Calculated properties

Calculations on CoC2N2S2 (space group C2/m, no. 12) (under 2 GPa pressure) with r²SCAN+rVV10 yield a largest atomic spin magnetic moment of 2.457 μ_B. Measurements on CoC2N2S2 (C2/m) at ambient pressure find an ordered moment of 3.018 μB (for Co, 1.5 K, powder neutron diffraction).

With HSE06, we obtain for RuIn3 (space group P4_2/mnm, no. 136) (+1.6% axial strain in the [110] direction) a theoretical E_g^dir of 1.047 eV.

With PBEsol, we obtain for Mg3NSb (space group Pm-3m, no. 221) (under 15 GPa pressure) a lowest optical-branch frequency at the BZ center (negative for an imaginary mode) of 192.9 1/cm and a birefringence (n_e − n_o) of 0.000.

With PBEsol, we obtain for Ti2Pt2NiCuAl2 (space group P-4m2, no. 115) (under 10 GPa pressure) a DOS within ~0.2 eV of E_F of 0.617 states/eV per atom.

With r²SCAN+rVV10, we obtain for Ca4ZnSe5 (space group I-4m2) a theoretical E_g^dir of 2.401 eV.

Calculations on YScCu2O2Te2 (space group P4mm, no. 99) with MACE-MPA-0 (machine-learned potential) yield a V/N of 18 A^3/atom.

Calculations on Ge2ZrTiO8 (space group Cmm2) with PBEsol (remark: without LO-TO splitting) yield a highest-frequency Γ mode without LO–TO splitting of 798 1/cm.

Calculations on CaMg2NAs (space group P4/mmm, no. 123) with r²SCAN yield a V/N of 17 A^3/atom.